DFT results

formula  space group  method  result  measured
lead titanium technetium oxide Pb2TiTcO6  Pnc2  r2SCAN meta-GGA  net magnetization 0.00 Bohr magnetons per atom  -
ytterbium zirconium oxide YbZrO3  Pnma  HSE06 hybrid DFT  calculated lowest direct bandgap 1.82 eV  -
Ba2P2S6  R-3m  HSE06 hybrid DFT  calculated band gap 3.11 eV  Ba2P2S6 (P21/c): band gap 4.3 eV (powder, 295 K, UV-vis diffuse reflectance)
lithium chromium fluoride LiCrF6  R-3  r2SCAN+U  energy required to liberate one F2 molecule 1.34 eV per molecule; first-stage gravimetric F2 release capacity 5.5 %  -
Au7P10I  P-62m  r2SCAN meta-GGA  E_f -0.18 eV per atom  -
Zr5Ga3Si  P63/mcm  r2SCAN meta-GGA  net magnetization 0.00 Bohr magnetons per atom  -
brannerite-type MgV2O6  C2/m  r2SCAN meta-GGA  net magnetization 0.00 Bohr magnetons per atom  -
cobalt indium oxide CoInO3  Pnma  DFT (PBE)  E_f -1.18 eV per atom  -
V2O5  Fdd2  HSE06 hybrid DFT  calculated band gap 4.17 eV  V2O5 (Pmmn): band gap 2.17 eV
barium technetium cobalt arsenide BaTcCoAs2  I-4m2  DFT (PBEsol)  net magnetization 0.00 Bohr magnetons per atom  -
rubidium indium sulfide RbInS2  I-4m2  HSE06, on r2SCAN's cells  pressure coefficient of the HSE06 band gap 105.3 meV per GPa  -
sodium platinum oxide NaPt3O6  Cmmm  r2SCAN meta-GGA  G-modulus 72 GPa; Young's modulus of elasticity 191 GPa  -
Tl3Fe2Br2Cl7  C2/m  r2SCAN+U+rVV10  highest magnetic moment on any atom 3.93 μ_B; saturation magnetic polarisation Js 0.00 T; energy advantage of parallel spin alignment over the best alternative arrangement -84 meV per magnetic atom  -
copper oxide Cu3O4  Fm-3m  r2SCAN meta-GGA  crystal density 4.83 g/cm³; E_coh 3.78 eV per atom; DOS at the Fermi level 0.304 per eV per atom  -
silver iron aluminum sulfide Ag5Fe3Al2S10  C2  r2SCAN meta-GGA  E_f -0.61 eV per atom  -
lithium manganese tin selenide Li2MnSnSe4  Pmn2_1  r2SCAN meta-GGA  E_f -0.97 eV per atom  -
CsMnFeS3  C2221  r2SCAN+rVV10  highest magnetic moment on any atom 4.14 μ_B; saturation magnetic polarisation Js 0.00 T; energy advantage of parallel spin alignment over the best alternative arrangement -305 meV per magnetic atom  -
cesium mercury zirconium fluoride Cs2HgZrF6  Fm-3m  r2SCAN meta-GGA  volume per atom 24.4 Å³ per atom  -
HgHCl  P4/nmm  rev-vdW-DF2  volume per atom 23.9 Å³ per atom  -
KCuWS4  I-4  HSEsol  calculated band gap 2.28 eV  -
Co3TeO6  R3  r2SCAN+U  crystal density 6.15 g/cm³; energy relative to competing phases 7 meV atom⁻¹  -
cesium tin sulfide Cs2SnS2  C2/m  r2SCAN meta-GGA  crystal density 3.54 g/cm³; energy relative to competing phases 62 meV atom⁻¹; E_coh 3.20 eV per atom  -
hafnium molybdenum silicide HfMo4Si3  I4/mcm  DFT (PBE)  volume per atom 15.3 Å³ per atom  -
potassium lithium arsenide KLi2As  R-3m  r2SCAN+rVV10  volume per atom 23.2 Å³ per atom  -
calcium platinum nitride Ca2PtN2  I4/mmm  r2SCAN meta-GGA  highest magnetic moment on any atom 0.51 μ_B; saturation magnetic polarisation Js 0.00 T  -
barium manganese oxide BaMnO2  I-42d  r2SCAN+U  largest altermagnetic band splitting 0.06 eV; energy of the lowest non-altermagnetic order relative to the lowest altermagnetic order 11.0 meV per magnetic atom  -
ytterbium cobalt hydride YbCoH3  Pm-3m  r2SCAN meta-GGA  G-modulus 68 GPa; Young's modulus of elasticity 168 GPa  -
manganese technetium oxide MnTcO3  R3c  HSE06 hybrid DFT  calculated band gap 2.49 eV  -
Sm2Mg3Tl intermetallic  R-3m  r2SCAN meta-GGA  E_f -0.24 eV per atom  -
potassium copper manganese chloride K2CuMnCl6  Pbam  r2SCAN+rVV10  G-modulus 17 GPa; Young's modulus of elasticity 44 GPa  -
europium rhodium arsenide EuRhAs  P6_3/mmc  r2SCAN meta-GGA  volume per atom 21.6 Å³ per atom  -
LiPF6  R-3  r2SCAN meta-GGA  G-modulus 22 GPa; Young's modulus of elasticity 52 GPa  -